First-principles data

Mo$_3$PtCuN in P2$_1$3, #198 by r2SCAN → calculated band-gap energy (incl. SOC) 0.00 eV
Rb$_4$KTl$_3$Cl$_8$ in R$\bar{3}$m, #166 by r²SCAN+rVV10 → calculated band-gap energy (incl. SOC) 3.95 eV
RaSr$_3$Ti$_4$O$_{12}$ in P4/mmm, #123 by HSE06 → calculated band-gap energy (incl. SOC) 3.19 eV
Ca$_2$AgBi in P4/mmm, #123 by HSE06 → calculated band-gap energy (incl. SOC) 0.00 eV
quadruple perovskite Cs$_4$Bi$_2$CdCl$_{12}$ by HSE06 → calculated band-gap energy (incl. SOC) 3.41 eV [measured: optical gap = 3.33 eV (powder, diffuse reflectance)]
La$_5$Sn$_3$N in P6$_3$/mcm, #193 by r2SCAN → calculated band-gap energy (incl. SOC) 0.00 eV
ordered Hf$_{0.25}$Zr$_{0.75}$Bi in Pmmn, #59 by r²SCAN+rVV10 → calculated band-gap energy (incl. SOC) 0.00 eV
Pd6Ag5Te in Immm by r2SCAN → calculated band-gap energy (incl. SOC) 0.00 eV